{"compound": "trigonal Hg2MgSeTe2", "space_group": "#156", "method": "r2SCAN", "remark": "doubtful: the gap is so narrow that the bands may be inverted", "electron band mass [m_0]": 0.03}
{"compound": "cubic La6C2InSb", "space_group": "#225", "method": "HSE06", "formation energy from the elements [eV atom⁻¹]": -0.6}
{"compound": "trigonal Co3CuInSb", "space_group": "#156", "method": "PBEsol", "density ρ [g cm⁻³]": 9.915, "mean distance to the closest neighbouring atom [Å]": 2.533, "lattice constant a [Å]": 4.209, "c-axis lattice parameter [Å]": 5.205, "mean distance between the antimony site and the 14 closest atoms [Å]": 2.780}
{"compound": "TiFe5Co3", "space_group": "Imm2", "method": "SevenNet-l3i5 (machine-learned potential)", "K0 [GPa]": 211}
{"compound": "monoclinic RbInI4O12", "space_group": "#5", "system": "+1% biaxial strain in the (001) plane", "method": "r2SCAN", "strain energy Es [meV atom⁻¹]": 0.284, "⟨σ∥⟩ (tension positive) [GPa]": 0.485}
{"compound": "orthorhombic La2FeO4", "space_group": "#69", "method": "PBEsol", "remark": "doubtful: it relaxed to a cell whose proportions differ from the given one's by over 8%", "mean atomic volume [Å^3/atom]": 13}
{"compound": "hexagonal MnSe", "space_group": "#194", "system": "spins up-down-up-down", "method": "HSE06", "remark": "doubtful: the result may owe much to the strain of another method's geometry", "ΔE vs. the calculation with initially parallel spins [meV per Mn atom]": -285.2}
{"compound": "SrCoZnGa2", "space_group": "P4/mmm", "method": "TM", "reflectance R at λ = 589 nm [%]": 52.44, "index of refraction at 589 nm": 4.147, "optical constant k at λ = 589 nm": 2.896, "index of refraction at 193 nm": 1.049, "optical constant k at λ = 193 nm": 1.946}
{"compound": "rhombohedral Ge2Si3C2", "space_group": "#160", "method": "GFN1-xTB (tight binding)", "calculated band gap [eV]": 0.0}
{"compound": "SnO", "space_group": "Pmn21", "system": "+1.8% shear strain between [001] and [010]", "method": "rev-vdW-DF2", "calculated band gap [eV]": 1.4, "lab value": "unstrained SnO (P4/nmm): band gap 0.7 eV"}
{"compound": "tetragonal ScZr4TiGe4", "space_group": "#83", "method": "HSE06", "formation energy from the elements [eV atom⁻¹]": -0.9}
{"compound": "monoclinic C10H6Tl2F4N4", "space_group": "#12", "method": "HSE06+D3", "mean atomic volume [Å^3/atom]": 13}
{"compound": "FeCo3N", "space_group": "Pm-3m", "method": "LDA (VWN)", "magnetic moment per atom [μB/atom]": 1.4}
{"compound": "rhombohedral Ga3Al2PSb4", "space_group": "#160", "system": "-3.6% uniaxial strain along [11-20], other dimensions held", "method": "PBEsol", "mean density of states in a window of roughly ±0.2 eV centred on EF [states/eV per atom]": 0.026, "strain energy Es [meV atom⁻¹]": 11.80, "axial stress under uniaxial loading (tensile positive) [GPa]": -3.929}
{"compound": "monoclinic C12H16CdN2S8", "space_group": "#12", "system": "+1.6% biaxial strain in the (010) plane", "method": "r2SCAN+rVV10", "remark": "doubtful", "hole conductivity effective mass (directional harmonic mean) [m_0]": 2.882}
{"compound": "tetragonal P", "space_group": "#136", "method": "vdW-DF3-opt2", "mean atomic volume [Å^3/atom]": 18, "lab value": "P (Cmce): volume 19.03 Å³/atom (293 K, diffraction)"}
{"compound": "triclinic C6H4F4Br2N2", "space_group": "#2", "method": "HSE06+BSE", "lowest direct exciton binding energy [eV]": 3.027, "excitation energy of the lowest-lying bright excitonic state [eV]": 3.937}
{"compound": "Sc5Sb4Se", "space_group": "I4/m", "method": "HSEsol", "mean atomic volume [Å^3/atom]": 24}
{"compound": "rhombohedral Cd2HfTiO6", "space_group": "#146", "system": "-3% uniaxial strain along [0001]", "method": "PBEsol", "mean atomic volume [Å^3/atom]": 12}
{"compound": "SrPbSn2O6", "space_group": "I-42m", "system": "+3% biaxial strain in the (100) plane, other dimensions held", "method": "HSE06", "calculated band gap [eV]": 2.5}
{"compound": "monoclinic NbMoCo", "space_group": "#8", "system": "Cm order", "method": "vdW-DF3-opt1", "remark": "doubtful: it includes the strain energy of another functional's geometry", "ΔE relative to the I4mm configuration [meV atom⁻¹]": 87.94}
{"compound": "orthorhombic Y4AsSb2Se", "space_group": "#74", "system": "Imma order with 62% unlike pairs", "method": "HISS", "remark": "doubtful: it includes the strain energy of another functional's geometry", "ΔE relative to the P2/m configuration [meV atom⁻¹]": 20.85}
{"compound": "Fe3CoSi4", "space_group": "R3", "method": "WC", "magnetic moment per atom [μB/atom]": 0.2}
{"compound": "rhombohedral TaW6Al", "space_group": "#166", "method": "r2SCAN+SOC", "mean density of states in a window of roughly ±0.2 eV centred on EF [states/eV per atom]": 0.531}
{"compound": "hexagonal TlRbLa2O4", "space_group": "#187", "method": "MACE-MPA-0 (machine-learned potential)", "Hill shear modulus [GPa]": 21.67, "isotropic Young's modulus in the Voigt–Reuss–Hill (VRH) scheme [GPa]": 58.54, "elastic stiffness constant C11 [GPa]": 122.0, "elastic stiffness constant C12 [GPa]": 72.46, "elastic stiffness constant C13 [GPa]": 28.38, "elastic stiffness constant C33 [GPa]": 101.3}
{"compound": "orthorhombic Hg5MgSe5Te", "space_group": "#25", "method": "PET-OMAD-S (machine-learned potential)", "mean atomic volume [Å^3/atom]": 29}
{"compound": "LaAlP2O6", "space_group": "R-3m", "system": "at 10 GPa", "method": "LC-ωPBE", "calculated min. direct gap [eV]": 9.820}
{"compound": "monoclinic CaOF", "space_group": "#12", "system": "+3.6% biaxial strain in the (001) plane, other dimensions held", "method": "r2SCAN+rVV10", "calculated band gap [eV]": 4.0}
{"compound": "hexagonal TmZnSn", "space_group": "#194", "method": "r2SCAN", "remark": "doubtful: the cells may be in different spin or electronic states, so their differences needn't come from the stated change", "formation energy from the elements [eV atom⁻¹]": -0.5}
{"compound": "rhombohedral B5PAs3Sb", "space_group": "#160", "system": "+2% biaxial strain in the (10-10) plane", "method": "MACE-MPA-0 (machine-learned potential)", "strain energy Es [meV atom⁻¹]": 9.870, "⟨σ∥⟩ (tension positive) [GPa]": 5.356}
{"compound": "monoclinic Ca2Ag2ZnNi7", "space_group": "#6", "method": "HSE06", "mean atomic volume [Å^3/atom]": 14}
{"compound": "triclinic Cs4Se2TeS3", "space_group": "#1", "system": "P1 order with 25% unlike pairs", "method": "LC-ωPBE", "remark": "doubtful: a label or description may not fit the structure that was computed", "calculated band gap [eV]": 6.9}